We ran HSE06 hybrid DFT on a (100)-oriented tetragonal molybdenum monoboride surface (4.7-Å-thick slab) and found that its DOS near E_F (about ±0.2 eV) is 0.465 states/eV per atom.

We ran r²SCAN+SOC on ThAu₂In (space group Fm-3m) (remark: doubtful: it includes the strain energy of another functional's geometry) and found that its E_form is -0.71 eV atom⁻¹.

We ran DFT (PBEsol) on a (11-20)-oriented Ti₃Co₂Cu surface (space group P-3m1) (8.4-Å-thick slab) and found that its magnetic moment per atom is 0.00 μB/atom.

When neutral gold on the palladium site (site 2 of 2) in Sr₈Pd₅Au (space group I-4) (supercell size: 28 atoms) is calculated with r2SCAN meta-GGA, the DOS near E_F (about ±0.4 eV) is 0.484 states/eV per atom.

When a (100)-oriented TaNi₄Ga surface (space group C2/m) (6.4-Å-thick slab) is calculated with optB88-vdW, the work function Φ is 4.60 eV.

We ran BLYP on Ca₂IrPtSn₄ (space group Amm2) and found that its E_form is -0.57 eV atom⁻¹.

When ruthenium substituting for copper in CuPN₂ (space group I-42d) (25% Ru doping) is calculated with r2SCAN meta-GGA, the calculated E_gap (HOMO-LUMO) is 0.000 eV.

When a 2D sheet of PbMn₂I₆ (space group C2/m) (2-layer slab) is calculated with HSE06+D3, the cleavage energy E_cl is 0.13 J/m2.

When GeSeTe (space group I2₁2₁2₁) is calculated with HSE06 hybrid DFT, the photon energy at which the absorption coefficient reaches 10 μm⁻¹ is 2.113 eV, the reflectivity R(λ = 589 nm) is 40.40 %, the n at 589 nm is 4.442, the optical extinction coefficient at a wavelength of 589 nm is 0.440, the n at 193 nm is 1.826 and the optical extinction coefficient at a wavelength of 193 nm is 2.229.

We ran HSE06 hybrid DFT on a (110)-oriented FrRbMnF₆ surface (space group F-43m) (9.4-Å-thick slab) and found that its average nearest-neighbor distance is 2.077 Å, its geometric slab thickness excluding atomic radii is 8.595 Å and its minimum interatomic distance is 1.788 Å.

When a neutral tellurium-site vacancy (next to 4 Zn) in Cd₄Zn₄S₅Te₃ (space group P3m1) (pure-element reservoirs, 48-atom supercell) is calculated with WC (remark: doubtful: it includes the strain energy of another functional's geometry), the formation enthalpy is 3.11 eV.

We ran PET-MAD-S 1.6 (machine-learned potential) on Mg₆Se₂STe₃ (space group P31m) and found that its bulk modulus K is 42 GPa.

We ran r²SCAN+SOC on Ba substituting for Sr (9-fold site) in Sr5Ag2In (space group Fmmm) (1 in 20) (remark: doubtful: it includes the strain energy of another functional's geometry) and found that its substitution energy is 0.11 eV.

We ran mTASK on Al substituting for Ge in Ge2SiN4 (space group I-42d) (12.5% Al) and found that its total spin magnetic moment of the cell is 1 Bohr magnetons and its highest spin magnetic moment among all atomic sites is 0.085 Bohr magnetons.

We ran OFR2 on Pt₈Sb (space group C2/m) and found that its DOS near E_F (about ±0.4 eV) is 0.942 states/eV per atom.

We ran MACE-MPA-0 (machine-learned potential) on a (110) slab of strontium pyrotantalate (Sr₂Ta₂O₇) (space group C2/m) (11.2-Å-thick slab) and found that its surface formation energy is 0.61 J/m2.

When a (010)-oriented MnFe₄Ni surface (space group Amm2) (5.7-Å-thick slab) is calculated with DFT (PBEsol), the surface formation energy is 2.71 J/m2.

When a (010)-oriented Mg₂Pd₃Zn₄ surface (space group C2/m) (3.9-Å-thick slab) is calculated with PET-OMat-S (machine-learned potential), the surface formation energy is 0.94 J/m2.

When a (11-20)-oriented Ti₂Ni₃Si₄ surface (space group P-3m1) (7.6-Å-thick slab) is calculated with HSE06 hybrid DFT, the DOS near E_F (about ±0.2 eV) is 0.311 states/eV per atom.

We ran HSE06 hybrid DFT on Mg substituting for Li (site 1 of 3) in Li2PtO3 (space group C2/m) (1 in 12) and found that its calculated width of the largest electronic gap close to E_F is 3.139 eV and its calculated E_gap (HOMO-LUMO) is 0.000 eV. When undoped Li2PtO3 (C2/m) is measured, the band gap is 2.3 eV (UV-visible reflectance).

We ran rev-vdW-DF2 on InGaSe2 (space group C2/m) and found that its V/N is 27.6 Å³/atom.

When the neutral tin self-interstitial in Hf₄SnSe₁₀ (space group C2/m) (pure-element reservoirs, 30-atom supercell) is calculated with rev-vdW-DF2 (remark: doubtful: it includes the strain energy of another functional's geometry), the formation enthalpy is 0.20 eV.

When SrLaAuSTe2 (space group Cmcm) is calculated with r²SCAN+SOC, the reciprocal of the direction-averaged inverse hole effective mass is 0.361 mₑ.

When Ta2Sn3SSe9 (space group P1) is calculated with HISS, the calculated width of the largest electronic gap close to E_F is 0.493 eV and the calculated E_gap (HOMO-LUMO) is 0.493 eV.